DFT results

- monoclinic YSO (space group Cm): r2SCAN calculated smallest valence-to-conduction band gap at the same k-point 2.794 eV
- CaGa4O7 (space group C2/c), +1% uniaxial strain along [010]: r2SCAN calculated smallest valence-to-conduction band gap at the same k-point 3.216 eV
- cubic tricopper arsenide (Cu3As) (space group Pm-3m): GW (G0W0@r²SCAN) calculated smallest valence-to-conduction band gap at the same k-point 1.097 eV
- monoclinic LuTaN2O (space group P2_1/c): PBEsol calculated smallest valence-to-conduction band gap at the same k-point 2.306 eV
- cubic LiLuNiPb (space group F-43m): LDA calculated smallest valence-to-conduction band gap at the same k-point 0.799 eV
- β-acetonitrile (C2H3N) (space group Cmc2_1), at 2 GPa: GW (G0W0@HSE06) calculated smallest valence-to-conduction band gap at the same k-point 10.81 eV
- B2SbAs (space group Cm), +1% uniaxial strain along [100]: evGW0@r²SCAN calculated smallest valence-to-conduction band gap at the same k-point 1.252 eV
- Cs2SiS3 (space group C2/m): HSE06 calculated smallest valence-to-conduction band gap at the same k-point 4.102 eV
- Ca2SiSe4 (space group P21/m): revTPSS calculated smallest valence-to-conduction band gap at the same k-point 2.297 eV
- chalcopyrite silver indium selenide: M06-SX calculated smallest valence-to-conduction band gap at the same k-point 1.162 eV [expt.: band gap 1.2 eV (chalcopyrite, direct)]
- Rb2KCu3Bi2 (space group R-3m): PBEsol calculated smallest valence-to-conduction band gap at the same k-point 1.204 eV
- triclinic Ag2AlFeCl6I2 (space group P1), ferromagnetic (010) sheets with alternating magnetization: HSE06 calculated smallest valence-to-conduction band gap at the same k-point 2.601 eV, highest spin magnetic moment among all atomic sites 3.958 μ_B
- monoclinic C5H8Te3 (space group C2/c), at 6 GPa: HSE06+D3 calculated smallest valence-to-conduction band gap at the same k-point 0.641 eV, hole effective mass (harmonic mean over directions) 0.339 mₑ
- SnNb2O6 (space group C2/c): PBEsol calculated smallest valence-to-conduction band gap at the same k-point 1.820 eV
- fluorite-type SrCl2 (space group Fm-3m): GW (G0W0@PBE) calculated smallest valence-to-conduction band gap at the same k-point 8.037 eV [expt.: band gap 7.5 eV]
- tetragonal CaIn2Te4 (space group I422): LDA calculated smallest valence-to-conduction band gap at the same k-point 0.828 eV
- monoclinic silica (SiO2) (space group C2/m): SOGGA calculated smallest valence-to-conduction band gap at the same k-point 5.750 eV [expt.: SiO2 (P42/mnm): optical gap 8.75 eV (single crystal, 290 K, optical absorption threshold)]
- rutile titanium dioxide: HSEsol calculated smallest valence-to-conduction band gap at the same k-point 3.253 eV [expt.: smallest direct gap 3.2 eV (rutile)]
- monoclinic Pb3Ge5Se2Te6 (space group Cm), -1% [100] uniaxial strain: HSE06 calculated smallest valence-to-conduction band gap at the same k-point 0.770 eV
- monoclinic In5AlGa2PAs7 (space group Pm), biaxial ε∥ = -4.5%, (100) plane: B3PW91 calculated smallest valence-to-conduction band gap at the same k-point 1.059 eV
- monoclinic scandium oxychloride (ScOCl) (space group C2/m): r²SCAN+D3(BJ) calculated smallest valence-to-conduction band gap at the same k-point 4.633 eV
- rhombohedral Bi2SbGaS6 (space group R3m), at 3 GPa: rVV10 calculated smallest valence-to-conduction band gap at the same k-point 0.396 eV
- rhombohedral CuGaSi2O6 (space group R3): B3PW91 calculated smallest valence-to-conduction band gap at the same k-point 2.882 eV
- rhombohedral ScZn3AlO6 (space group R3m), biaxial ε∥ = -2.25%, (11-20) plane: PBEsol calculated smallest valence-to-conduction band gap at the same k-point 2.079 eV